When iron-site zinc in FePt6Cu (space group P4/mmm) (1 out of 4) is calculated with r2SCAN, the energy of substitution is -0.21 eV.
When the (100) surface of PdAl3 (space group Pnma) (6.7 Å film) is calculated with LDA, the work function is 4.09 eV.
We ran r2SCAN+rVV10 on the (11-20) surface plane of Mn2SnF6 (space group P-31m) (d_slab = 5.5 Å) and found that its electron affinity (EA) is 2.48 eV.
We ran HSE06+D3(BJ) on HgP2 (space group P-3m1) and found that its theoretical occupied-unoccupied gap is 0.130 eV.
When ordered Ga0.2Al0.8N (space group Immm) is calculated with PBEsol, the E_form is -1.11 eV/atom.
When scandium-site tungsten in ScZr2Fe (space group Pnma) (with 25% tungsten) is calculated with HSE06, the electronic density of states near the Fermi level (within about 0.4 eV) is 0.683 states/eV per atom.
We ran r2SCAN on Ba3Sr2Pt (space group Immm) and found that its average volume per atom is 53.3 A^3/atom.
When BaMg2Sb2 (space group C2/c) is calculated with HSE06, the theoretical maximum gap around the Fermi energy is 1.732 eV and the theoretical occupied-unoccupied gap is 1.732 eV.
We ran PBEsol on the (100) surface plane of LaRu2GeN (space group Cmcm) (d_slab = 3.9 Å) and found that its theoretical band-gap energy is 0.00 eV.
When boron-site oxygen (site 2 of 4) in β-B3Si (1 out of 48) is calculated with PBEsol (remark: doubtful: the cell isn't fully relaxed), the theoretical maximum gap around the Fermi energy is 0.713 eV and the theoretical occupied-unoccupied gap is 0.000 eV. Measurements on undoped B3Si (Imma) find a band gap of 2.0 eV (diffuse reflectance).
When ZnCdAc4O8 (space group Cmmm) is calculated with PBEsol (remark: doubtful: it relaxed to a cell whose proportions differ from the given one's by over 8%), the conduction-band effective mass is 0.51 mₑ.
We ran r2SCAN on Li4Ga4S4TeSe3 (space group P1) and found that its average volume per atom is 22.3 A^3/atom.
When the (11-20) surface plane of CdHg2Zn2S5 (space group R3m) (d_slab = 4.0 Å) is calculated with r2SCAN, the ionization potential is 6.05 eV.
When tellurium-site selenium in Y6FeTe2 (space group P-62m) (1 out of 6) is calculated with HSE12s, the electronic density of states near the Fermi level (within about 0.4 eV) is 0.732 states/eV per atom, the spin polarization near E_F is 20.97 %, the total spin moment per cell is 4.84 Bohr magnetons and the largest local spin magnetic moment μ_spin is 3.441 Bohr magnetons.
When the (001) surface plane of orthorhombic potassium cyanide (space group Pmmn) (d_slab = 10.5 Å) is calculated with PBEsol+D3(BJ), the ionization potential is 6.32 eV.
We ran SevenNet-l3i5 (machine-learned potential) on Pb6SbSnS8 (space group P1) (dopant pair: middle) and found that its pair association energy (negative favors association) is 0.002 eV.
When Cr substituting for Ge in chalcopyrite CdGeAs2 (space group I-42d) (12.5% Cr) is calculated with PBEsol+DMFT, the maximum dynamically screened moment of a d shell in the paramagnetic state is 2.729 Bohr magnetons and the largest instantaneous d-shell magnetic moment is 3.111 Bohr magnetons.
When fluorine-site oxygen (site 2 of 6) in a sheet of ZnBi2F12 (with 8.33% oxygen) is calculated with HLE16 (remark: doubtful), the ionization potential is 11.89 eV.
When NaH2I (space group P2_1/m) is calculated with PET-MAD-S 1.6+D3(BJ) (machine-learned potential) (remark: doubtful), the bulk modulus is 10 GPa.
We ran HSE06 on Ba substituting for Rb (10-fold site) in Rb4SSe (space group R-3m) (1 in 16) and found that its largest local spin magnetic moment μ_spin is 0.045 Bohr magnetons.
We ran HSE06 on a neutral gallium-on-indium antisite (5-fold site) in Ca2Zn4In3Ga (space group P-4m2) (30-atom simulation cell) and found that its electronic density of states near the Fermi level (within about 0.4 eV) is 0.306 states/eV per atom.
We ran HSE06 on the (100) surface plane of AgCd2GaO4 (space group I-42m) (d_slab = 10.2 Å) (remark: doubtful: it includes the strain energy of another functional's geometry) and found that its E_surf is 1.12 J m⁻².
We ran LDA on the (100) surface plane of ScCoBN (space group P4/nmm) (d_slab = 9.9 Å) and found that its work function is 4.31 eV.
We ran MS-PBEl on the (110) surface plane of Mg3Ir2Ag (space group P4/mmm) (d_slab = 11.2 Å) (remark: doubtful: it includes the strain energy of another functional's geometry) and found that its E_surf is 1.55 J m⁻².